First-principles data

Compound, Space group, System, Functional, Remark, Result, experimental value
Hf3CuN, Cmcm, -, r2SCAN meta-GGA, -, density 12.91 g/cm³; energy above competing phases -40 meV/atom; cohesive energy 6.56 eV/atom; states at Fermi level 0.60 per eV per atom, -
CdZn₇Se₈, F-43m, -, HSE06 hybrid DFT, -, calculated band gap with spin-orbit coupling 2.01 eV; density 5.23 g/cm³; energy above competing phases 11 meV/atom, -
(0 1 -1) Y₁₆Mo₁₅SbO₄₈ surface, P-1, -, r2SCAN+U, -, surface energy 1.5 J/m2, -
Y₈TcSi₇O₂₈, Cm, -, revTPSS, -, volume 13 Å³/atom, -
CdC₄N₂H₁₄Cl₄, P2₁/c, -, HSE06 hybrid DFT, -, calculated band gap 4.8 eV, -
Ti₁₅VO₂₄, P1, -, r2SCAN meta-GGA, the magnetic order is undecided, magnetic moment 0.0 μB/atom, -
Cu₃GaO₆, C2/m, -, r2SCAN meta-GGA, -, formation energy -0.8 eV/atom, -
walstromite (BaCa₂Si₃O₉), -, -, "a hybrid's calculation of manganese's light (HSE06 ΔSCF on r2SCAN+U's structure, scaled to measurement)", -, energy of Mn²⁺'s emission 2.183 eV, -
rock-salt CdSe, -, -, r2SCAN meta-GGA, -, bulk modulus 70 GPa, "bulk modulus 74 GPa (6-coordinate, high-pressure phase)"
GaAl₇V₂₄O₇₂, P-1, -, HSE06 hybrid DFT, -, calculated band gap 3.9 eV, -
(1 0 1) Zr₃S surface, P4₂/n, -, r2SCAN+rVV10, -, surface energy 1.9 J/m2, -
Ti5NbC3, C2/m, -, r2SCAN meta-GGA, -, shear modulus 119 GPa; Young's modulus 299 GPa, -
MgTa2O6, P42/mnm, W on Ta's site, the study of a defect in HSE06 (in r2SCAN's lattice), -, "defect's acceptor level by HSE06, above the valence-band top 3.58 eV; defect's deepest level by HSE06, from the nearer band edge 1.33 eV; dopant donor level below the conduction-band bottom, by HSE06 1.33 eV", -
Y₂Te₄O₁₁, C2/c, -, HSE06 hybrid DFT, -, calculated band gap 4.6 eV, -
GdBiS₃, R3c, -, r2SCAN meta-GGA, the magnetic order is undecided, magnetic moment 0.0 μB/atom, -
ZrCoNi, Imma, -, r2SCAN meta-GGA, -, shear modulus 71 GPa; Young's modulus 185 GPa, -
(11-20) ErFe₃Co₂ surface, P6/mmm, slab: large, r2SCAN meta-GGA, -, adsorption energy of H2O by r2SCAN -1.22 eV; adsorption energy of NH3 by r2SCAN -1.13 eV; adsorption energy of H2O less that of NH3 by r2SCAN -0.093 eV, -
Ba8Sr7Bi8In8ZrO48, P1, -, B3LYP, -, magnetic moment 0.0 μB/atom, -
Nb₂Te, C2/m, -, r2SCAN+D4, -, shear modulus 26 GPa; Young's modulus 66 GPa, -
InSiAs, Imm2, -, HSE06 hybrid DFT, -, calculated least direct gap 1.24 eV; calculated band gap with spin-orbit coupling 1.12 eV, -
Cs₁₀Mo₆N₁₅, R-3c, -, r2SCAN meta-GGA, -, density 4.90 g/cm³; energy above competing phases -61 meV/atom; cohesive energy 4.23 eV/atom; states at Fermi level 0.20 per eV per atom, -
Pr₂BeSb₄, P-4m2, -, r2SCAN+rVV10, -, density 6.98 g/cm³; energy above competing phases -6 meV/atom; states at Fermi level 0.32 per eV per atom, -
baddeleyite-type HfO₂, -, -, a search for surface states (r2SCAN), -, calculated reach of empty surface states into the gap 0.00 eV; calculated reach of filled surface states into the gap 0.40 eV; calculated part of the gap that surface states fill 0.40 eV, -
(0 1 0) Ba₂Pt₃ surface, Cmce, -, RPBE, -, adsorption energy of H by RPBE -0.275 eV; adsorption energy of CO by RPBE -1.45 eV; adsorption energy of H less that of CO by RPBE 1.17 eV, -